Simulation summary

## In₂SSe [Cm, #8]
rev-vdW-DF2 results
formation energy: -0.54 eV per atom

## PtIr [Pmmn]
HSEsol results
calculated band gap: 0.00 eV

## IrSnTe [P21/c], -3% biaxial strain in the (001) plane
DFT-PBEsol results
remark: without LO-TO splitting
highest zone-center phonon: 241 cm⁻¹

## 2H-CuAlO2 [P63/mmc]
r2SCAN+D3(BJ)-ATM results
remark: without LO-TO splitting
highest zone-center phonon: 869 cm⁻¹
lab value: CuAlO2 (delafossite 3R, R-3m): highest zone-centre phonon 773 cm⁻¹ (powder, 300 K, Raman spectroscopy)

## Ru₅Si₄Ta [P4/mmm, #123], under biaxial strain of -0.75% in the (110) plane
DFT-HSE06 results
calculated band gap: 0.00 eV

## AsCdGe₂MgP₃ [P1, #1], under uniaxial strain of +4.5% in the [010] direction, other dimensions fixed
B1WC results
calculated band gap: 1.53 eV

## AsBa₂PSc₂ [Imma, #74]
DFT-HSE06 results
density of states within about 0.4 eV of the Fermi level: 0.581 states/eV per atom

## Pb₄Se₃SnTe₂ [R3m, #160]
DFT-PBEsol results
formation energy: -0.44 eV per atom

## TiSiC2 [P3m1]
PET-OMAD-S (machine-learned potential) results
shear modulus (Hill average): 79.67 GPa
Young's modulus (Hill average): 208.3 GPa
elastic constant C11: 325.2 GPa
elastic constant C12: 109.6 GPa
elastic constant C13: 130.4 GPa
elastic constant C33: 242.3 GPa

## AsLuScTe [R3m, #160]
DFT-PBEsol results
remark: without LO-TO splitting
highest zone-center phonon: 248 cm⁻¹

## anticotunnite lithia, under biaxial strain of +2.4% in the (001) plane
PBE0 results
calculated band gap: 7.95 eV
lab value: unstrained Li2O (Fm-3m): optical gap 6.6 eV (optical absorption)

## ScMoN3 [Cmcm], on the lattice of YMoN3
DFT-r2SCAN results
mean distance to the nearest neighbour: 1.962 Å
mean distance from the Sc site to its 7 nearest neighbours: 2.396 Å

## Be2CuAlTe4 [I-42m], at 3 GPa
DFT-r2SCAN results
remark: without LO-TO splitting
highest zone-center phonon: 492 cm⁻¹

## CGa₂LaMo₂ [P4/mmm, #123]
DFT-HSE06 results
density of states within about 0.2 eV of the Fermi level: 0.338 states/eV per atom
shear modulus (Hill average): 109.5 GPa
Young's modulus (Hill average): 266.4 GPa
elastic constant C11: 382.4 GPa
elastic constant C12: 68.18 GPa
elastic constant C13: 77.88 GPa

## AlAsB₂P₂ [I4̄m2, #119], under biaxial strain of +2% in the (001) plane
AM05 results
energy relative to the unstrained cell: 8.575 meV/atom
mean in-plane stress, positive in tension: 4.449 GPa

## LiNaS [F4̄3m, #216]
DFT-PBEsol results
volume: 19.4 Å³ per atom

## CsCl-type FeV, under biaxial strain of -2% in the (001) plane
DFT (LDA) results
magnetic moment: 0.31 μB per atom
lab value: unstrained FeV (Pm-3m): net moment 0.41 μB/atom (roughly)

## AgOS₃VZn [P1, #1]
TASK results
hole mass (harmonic mean over directions): 1.032 m_e

## Co8N [Fm-3m], +4.5% shear strain between [001] and [110]
PBEsol+SOC results
magnetic moment: 1.26 μB per atom

## Bi₂CaSrZn [Cmc2₁, #36]
PET-OMat-S (machine-learned potential) results
shear modulus (Hill average): 19.57 GPa
Young's modulus (Hill average): 48.76 GPa
highest zone-centre vibration of the computed cell: 210.3 cm⁻¹
Poisson's ratio (Hill average): 0.246
longitudinal speed of sound in a polycrystal: 3.029 km/s
transverse speed of sound in a polycrystal: 1.758 km/s

## RbCd4P2Sb [R-3m]
MACE-MPA-0 (machine-learned potential) results
lowest optical phonon at the zone centre (negative if imaginary): 34.69 cm⁻¹

## Be₄CdS₂Se₃ [Imm2, #44]
mBEEF results
calculated band gap: 2.94 eV

## KGaO2 [P63/mmc], on the lattice of KScO2
DFT-r2SCAN results
static dielectric constant: 20.0

## MnRh2Al3 [P4/mmm], on the lattice of MnCo2Al3
DFT-HSE06 results
magnetic moment: 0.51 μB per atom